DFT results

- Si2B11P in Cm, ion: B, by: vacancy, charge: 0, directions: 1: a learned potential (on structures that it relaxed and DFT didn't) (remark: here with no correction for the supercell's size) migration barrier for B by vacancies in a neutral cell along the easiest path, by a learned potential 3.08 eV
- Sn2Al3Nb15(10-1) surface in P2/m: r2SCAN specific surface energy 2.07 J m⁻²
- Ru3TiO6 in R3, compare: mixture: PBEsol against the same mixture relaxed again E(compound) − E(competing-phase mixture) in PBEsol 207 meV per atom
- FeRhAl2 in P4/mmm: r2SCAN ρ_calc 6.90 g/cm³, energy relative to the most stable decomposition products 40 meV per atom, crystal binding energy relative to isolated atoms 4.99 eV atom⁻¹, Fermi-level density of states 0.49 per eV per atom
- SnFeNb in F-43m: r2SCAN mean atomic volume 18.3 Å³ per atom
- Si3PCl in Pmn21: vdW-DF-cx formation energy -0.35 eV atom⁻¹
- indium sulfide in Cc, no spin: r2SCAN+rVV10 mean atomic volume 26.0 Å³ per atom [expt.: In2S3 (R-3c): volume = 21.83 Å³/atom (diffraction)]
- TaSr4P in F-43m: r2SCAN ρ_calc 4.40 g/cm³, energy relative to the most stable decomposition products 283 meV per atom, crystal binding energy relative to isolated atoms 3.34 eV atom⁻¹, Fermi-level density of states 0.34 per eV per atom